First-principles data

When rhombohedral ordered Ge1.5Si1.5N4 (space group #146) (-3.6% uniaxial strain along [0001]) is calculated with PBE+D3, the calculated electronic band gap is 3.05 eV.

When SnGeN2 (space group Ima2) (+1.5% biaxial strain in the (010) plane) is calculated with PBE0@PBE, the calculated electronic band gap is 2.11 eV.

When trigonal tin silicide (SnSi2) (space group #156) is calculated with PBEsol, the calculated electronic band gap is 0.00 eV.

When triclinic SnGeSi2O8 (space group #1) (+1.5% biaxial strain in the (001) plane) is calculated with PBE, the calculated electronic band gap is 2.89 eV.

We ran SCAN on NbMoN2 (space group P3m1) and found that its calculated electronic band gap is 0.00 eV.

When rhombohedral ZrSiC2 (space group #160) (on the lattice of NbSiC2) is calculated with PBEsol, the calculated electronic band gap is 0.87 eV.

When cubic silver iodide (AgI) (space group #216) (+1.5% biaxial strain in the (001) plane) is calculated with PBE+SOC, the calculated electronic band gap is 1.10 eV. As measured, unstrained AgI (zincblende, F-43m) has a band gap of 2.8 eV.

We ran PBE0 on rhombohedral ordered Mg0.5Zn0.5O (space group #160) and found that its calculated electronic band gap is 3.90 eV. As measured, Mg0.5Zn0.5O (alloy, P63mc) has a band gap of 4.5 eV (film).

We ran HSE06@PBE on orthorhombic Sn2F3I (space group #63) (+1% uniaxial strain along [100]) and found that its calculated electronic band gap is 3.03 eV.

When FeNi (space group P4/mmm) (on the lattice of FePt) is calculated with PBE, the calculated electronic band gap is 0.00 eV.

We ran PBEsol on Cs2HfI6 (space group Fm-3m) (+1% biaxial strain in the (110) plane) and found that its calculated electronic band gap is 2.02 eV.

We ran HSE06@PBE on RbAuO2 (space group Cmcm) and found that its calculated electronic band gap is 3.37 eV.